{"formula": "W2IrNi", "sg": "Pmm2", "case": "+3% uniaxial strain along [100]", "xc": "PET-OMat-S (machine-learned potential)", "remark": "without LO-TO splitting", "maximum zone-center phonon frequency (no LO-TO splitting) [1/cm]": 206}
{"formula": "LuCuS2", "sg": "P3m1", "xc": "SevenNet-0+D3(BJ) (machine-learned potential)", "remark": "without LO-TO splitting", "maximum zone-center phonon frequency (no LO-TO splitting) [1/cm]": 344}
{"formula": "RuSi (ruthenium monosilicide)", "sg": "F-43m", "experiment": "RuSi (P213): band gap = 0.26 eV (electrical transport)", "xc": "r²SCAN", "calculated lowest direct bandgap [eV]": 0.436}
{"formula": "K2NaVO8", "sg": "I-42m", "xc": "DD-RSH-CAM", "calculated E_g [eV]": 6.11}
{"formula": "Na2MoBr6", "sg": "R-3", "case": "-1.5% uniaxial strain along [11-20]", "xc": "PBEsol+DMFT", "largest long-lived d-shell local moment in the paramagnetic state [μB]": 1.929, "maximum equal-time d-shell moment [μB]": 2.366, "quasiparticle mass enhancement": 3.261}
{"formula": "NaLiSn2F6", "sg": "R3", "xc": "GGA-PBEsol", "calculated E_g [eV]": 3.77}
{"formula": "Pb2Ag2SeTeF2", "sg": "P4mm", "xc": "AM05", "E_form [eV/atom]": -1.04}
{"formula": "GaNbO4", "sg": "C2/m", "case": "+1.5% biaxial strain in the (010) plane", "xc": "DD-r2SCANH+SOC", "calculated E_g [eV]": 6.21}
{"formula": "ordered ZrTe0.75Se0.25", "sg": "I4mm", "xc": "GGA-PBEsol", "bulk modulus B [GPa]": 65}
{"formula": "CsMgAgTe2", "sg": "Cmme", "xc": "GGA-PBEsol", "transverse acoustic velocity v_T in polycrystalline form [km/s]": 1.236, "θ_D^el [K]": 126.2}
{"formula": "Mo2ReSSe5", "sg": "Cm", "xc": "LDA", "electronic density of states near the Fermi level (within about 0.2 eV) [states/eV per atom]": 0.540}
{"formula": "SbAlPAs", "sg": "P-4m2", "xc": "r²SCAN", "volume [Å³ per atom]": 26.2}
{"formula": "CaMnCr4Se8", "sg": "F-43m", "xc": "GGA-PBEsol", "calculated E_g [eV]": 0.60}
{"formula": "1T-NbTe2", "sg": "P-3m1", "experiment": "NbTe2 (C2/m): volume = 26.20 Å³/atom (diffraction)", "xc": "optB86b-vdW", "volume [Å³ per atom]": 26.5}
{"formula": "TaVIr2O8", "sg": "Immm", "case": "-1% biaxial strain in the (001) plane", "xc": "N12", "calculated E_g [eV]": 0.00}
{"formula": "WO2 (tungsten(IV) oxide)", "sg": "Fm-3m", "case": "+1% biaxial strain in the (001) plane", "xc": "PET-MAD-S 1.6 (machine-learned potential)", "remark": "without LO-TO splitting", "maximum zone-center phonon frequency (no LO-TO splitting) [1/cm]": 537}